Computed values

| compound | symmetry | case | functional | remark | result | experiment |
|---|---|---|---|---|---|---|
| SrCa3Cu4 | P3m1 | uniaxially strained by +2% along [1-100] | optB88-vdW | - | DOS within ~0.2 eV of EF 0.556 states/eV per atom | - |
| Cr6CSe2 | C2/m | on the lattice of Ti6CSe2 | GGA-PBEsol | doubtful | DOS within ~0.2 eV of EF 0.877 states/eV per atom; spin polarisation of the electronic states near the Fermi level 23.93 %; largest on-site spin moment 2.433 Bohr magnetons | - |
| PuS | P63/mmc | input structure: wurtzite (B4) | SOGGA | - | DOS within ~0.2 eV of EF 3.041 states/eV per atom; average electron speed at the Fermi level 0.703 10⁵ m/s; spin polarisation of the electronic states near the Fermi level 92.12 %; largest on-site spin moment 5.399 Bohr magnetons; total energy with respect to the Pm-3m structure 125.7 meV/atom | - |
| FeV2TeS5 | Cm | in the unit cell of FeNb2TeS5 | rVV10 | - | DOS within ~0.2 eV of EF 0.597 states/eV per atom; spin polarisation of the electronic states near the Fermi level -65.57 %; largest on-site spin moment 2.328 Bohr magnetons | - |
| TiMoSe4 | Cmm2 | in the unit cell of WMoSe4 | r2SCAN+rVV10 | - | DOS within ~0.2 eV of EF 0.517 states/eV per atom | - |
| V4AuAlSi2 | P-6m2 | - | AM05 | - | DOS within ~0.2 eV of EF 0.817 states/eV per atom | - |
| Fe6Co | R-3m | at 3 GPa | rVV10 | - | DOS within ~0.2 eV of EF 0.871 states/eV per atom; spin polarisation of the electronic states near the Fermi level 37.08 %; largest on-site spin moment 2.505 Bohr magnetons; MAE per atom (> 0 for easy axis) 0.003 meV/atom; MCA energy density (+ easy axis, − easy plane) 0.044 MJ/m³; mL (most magnetic element) 0.048 Bohr magnetons | - |
| PdTe | Fm-3m | - | optB88-vdW | - | DOS within ~0.2 eV of EF 0.656 states/eV per atom; average electron speed at the Fermi level 9.114 10⁵ m/s; shear modulus (VRH average) 24.19 GPa; E_Hill 66.57 GPa; total energy with respect to the P63/mmc structure 61.91 meV/atom; νH 0.376 | - |
| YTiGe | P4/nmm | - | r²SCAN | - | DOS within ~0.2 eV of EF 0.932 states/eV per atom; shear modulus (VRH average) 55.59 GPa; E_Hill 139.0 GPa; c11 155.8 GPa; c12 76.90 GPa; c13 53.60 GPa | - |
| Li2InMnSe4 | P2/m | - | r²SCAN | - | DOS within ~0.2 eV of EF 0.232 states/eV per atom; spin polarisation of the electronic states near the Fermi level 99.99 %; largest on-site spin moment 4.070 Bohr magnetons | - |
| UCo2Ge2 | I4/mmm | +1.6% biaxial strain in the (001) plane | LDA | - | DOS within ~0.2 eV of EF 1.789 states/eV per atom; spin polarisation of the electronic states near the Fermi level 57.99 %; largest on-site spin moment 1.121 Bohr magnetons; strain energy 3.252 meV/atom; mean in-plane normal stress in the tension-positive convention 2.808 GPa | - |
| Nb2BiN6 | C2/m | - | GGA-PBEsol | - | DOS within ~0.2 eV of EF 0.895 states/eV per atom | - |
| MoW7 | P4/mmm | - | HSE | - | DOS within ~0.2 eV of EF 0.340 states/eV per atom | - |
| L12 VIr3 | - | - | r²SCAN | - | DOS within ~0.2 eV of EF 0.466 states/eV per atom; average electron speed at the Fermi level 5.266 10⁵ m/s | - |
| Mo4Au | Fmmm | - | r²SCAN | - | DOS within ~0.2 eV of EF 0.595 states/eV per atom | - |
| V7Rh | I4/mmm | -3% (001) biaxial strain | r²SCAN | doubtful: the average over energy may be far from the value at the Fermi level itself, and can even change the other way | DOS within ~0.2 eV of EF 0.813 states/eV per atom | - |
| Ta2MnS2Se4 | P3m1 | - | GGA-PBEsol | - | DOS within ~0.2 eV of EF 0.756 states/eV per atom; spin polarisation of the electronic states near the Fermi level -16.04 %; largest on-site spin moment 2.880 Bohr magnetons | - |
| ZrTe2 | R-3m | - | rev-vdW-DF2 | - | DOS within ~0.2 eV of EF 0.324 states/eV per atom; average electron speed at the Fermi level 5.029 10⁵ m/s; shear modulus (VRH average) 11.97 GPa; E_Hill 30.95 GPa; c11 64.78 GPa; c12 14.12 GPa | - |
| MnCo4Pd | P2/m | - | r²SCAN | - | DOS within ~0.2 eV of EF 0.644 states/eV per atom; spin polarisation of the electronic states near the Fermi level -56.00 %; largest on-site spin moment 3.741 Bohr magnetons | - |
| MgPdAu6 | I4/mmm | -1.6% biaxial strain in the (001) plane | r²SCAN | - | DOS within ~0.2 eV of EF 0.279 states/eV per atom; mean in-plane normal stress in the tension-positive convention -1.587 GPa | - |
| CuMnO2 | R-3m | - | SCAN | - | DOS within ~0.2 eV of EF 0.401 states/eV per atom; average electron speed at the Fermi level 2.056 10⁵ m/s; spin polarisation of the electronic states near the Fermi level 100 %; largest on-site spin moment 3.873 Bohr magnetons | CuMnO2 (triclinic, magnetically ordered, P-1): ordered moment = 3.05 μB (powder, for Mn, earlier neutron diffraction) |
| L12 TiCo3 | Pm-3m | uniaxially strained by +0.8% along [111] | r²SCAN | doubtful | DOS within ~0.2 eV of EF 0.819 states/eV per atom; average electron speed at the Fermi level 2.809 10⁵ m/s; spin polarisation of the electronic states near the Fermi level -92.73 %; largest on-site spin moment 1.292 Bohr magnetons; strain energy 0.785 meV/atom; uniaxial tensile stress (negative in compression) 2.700 GPa | - |
| In2B2P3As | P3m1 | - | rev-vdW-DF2 | - | DOS within ~0.2 eV of EF 0.338 states/eV per atom | - |
| TaPdCuIn | F-43m | - | vdW-DF-cx | - | DOS within ~0.2 eV of EF 0.485 states/eV per atom; average electron speed at the Fermi level 4.437 10⁵ m/s; shear modulus (VRH average) 43.22 GPa; E_Hill 120.0 GPa; c11 194.8 GPa; c12 171.1 GPa | - |